Calculated properties

Q: What does GFN1-xTB (tight binding) give for CuPt-ordered AlAs2Ga (P = 1.5 GPa)?
A: The volume is 22.3 Å³/atom.

Task: estimate the GGA-PBEsol result for CNVW3 in Imm2 (biaxially strained by +1.5% in the (010) plane).
Answer: volume 11.9 Å³/atom

Task: estimate the CHGNet 0.3.0 (machine-learned potential) result for Al4AsNP2 in R3m (P = 6 GPa) (remark: doubtful: it relaxed to a cell whose proportions differ from the given one's by over 8%).
Answer: volume 17.2 Å³/atom

Q: What does rVV10 give for FLi in I4/mmm (remark: doubtful: two programs disagree under rVV10)?
A: The volume is 10.4 Å³/atom.
Experimentally, FLi (Fm-3m) has a volume of 8.17 Å³/atom (diffraction).

Q: What does BEEF-vdW give for Al3Co4Ge in P4/mmm?
A: The volume is 11.8 Å³/atom.

Task: estimate the GGA-PBEsol result for chalcopyrite AgInSe2 in I-42d.
Answer: volume 27.3 Å³/atom
Measurements on it find a volume of 27.27 Å³/atom (diffraction).

Q: What does PET-OMat-S (machine-learned potential) give for Cd3MgSSe3 in R3m (biaxially strained by +2% in the (0001) plane)?
A: The volume is 28.9 Å³/atom.

Q: What does r²SCAN give for Ba2Y2LiAg3 in I4mm (-1.5% uniaxial strain along [001])?
A: The volume is 28.8 Å³/atom.

Q: What does GGA-PBEsol give for Ge2MoTi in Imm2?
A: The volume is 15.0 Å³/atom.

Q: What does GGA-PBEsol give for Ga4P3Sb in P-43m?
A: The volume is 22.1 Å³/atom.

Task: estimate the LDA result for NTi in P-62m.
Answer: volume 10.1 Å³/atom
Experimentally, NTi (Fm-3m) has a volume of 9.49 Å³/atom (diffraction).

Q: What does LDA give for CGeSi10 in P3m1 (biaxially strained by -2% in the (0001) plane)?
A: The volume is 17.6 Å³/atom.